PBEsol+SOC run on Hf2CoIn in P4/mmm, #123, spins ferromagnetic finished: DOS near E_F (about ±0.4 eV) = 0.935 states/eV per atom, largest on-site spin moment = 0.699 Bohr magnetons, largest absolute orbital contribution to an atom's magnetic moment = 0.024 Bohr magnetons
mBJ run on ZrSn2O6 in P-31m finished: electron effective mass m* = 1.09 m_0
PBEsol run on MnCo5 in Cmmm, #65 finished: a = 3.466 Å, b-axis length = 10.54 Å, lattice constant c = 3.454 Å, crystal density = 9.206 g/cm3, average distance from each atom to its closest neighbor = 2.414 Å
MACE-MPA-0 (machine-learned potential) run on BaPd4O8 in R-3m, #166 finished: cell volume per atom = 16.2 Å3/atom
PET-MAD-S 1.6 (machine-learned potential) run on Ga6IrTeSe in P-62c, #190 finished: cell volume per atom = 19.8 Å3/atom
r2SCAN run on antimony phosphide (SbP) in C2/m, #12, at 0.5 GPa finished: distance from P to its farthest first-shell neighbor = 2.201 Å, volume change = -1.675 %
r2SCAN run on Ga4AlPN6 in R3, #146, on the lattice of Ga4AlBN6 finished: electron effective mass m* = 0.82 m_0
r²SCAN+D3(BJ) run on SnSeS in P-3m1 finished: crystal density = 5.171 g/cm3, average distance from each atom to its closest neighbor = 2.634 Å, a = 3.743 Å, lattice constant c = 24.32 Å, avg. NN distance at the Sn site (6 neighbors) = 2.641 Å
r²SCAN+D3(BJ) run on Mo2S2SeTe in P3m1, -3% biaxial strain in the (0001) plane, other dimensions held (remark: without LO-TO splitting) finished: top zone-centre optical mode = 449 cm-1
TM run on ordered InAs0.25Sb0.75 in Pmm2, #25 finished: calculated E_g = 0.00 eV
HSE06+D3 run on C6H5NO3 in P21/m, #11, at 1 GPa finished: cell volume per atom = 9.3 Å3/atom [measured: C6H5NO3 (P21/m) at ambient pressure: volume 9.91 Å³/atom (125 K, diffraction)]
HSE06+D3 run on alpha-tetrafluoromethane finished: calculated smallest valence-to-conduction band gap at the same k-point = 11.89 eV
PET-OMAD-S (machine-learned potential) run on Pb4SSe2Te in F222, #22, +3% biaxial strain in the (110) plane finished: cell volume per atom = 30.2 Å3/atom
HSE06 run on PbZrP2O8 in C2/m finished: avg. NN distance at the Pb site (6 neighbors) = 2.674 Å
PBEsol run on Ba2UAu2S5 in C2/m, #12 (remark: doubtful) finished: frequency of the lowest Γ-point optical mode (negative values denote imaginary frequencies) = 19.14 cm-1
HSE06+D3 run on C6H3Cl3 in C2/c, #15, -0.8% biaxial strain in the (001) plane finished: distance from H to its farthest first-shell neighbor = 1.082 Å, out-of-plane strain normal to (001) = 0.742 %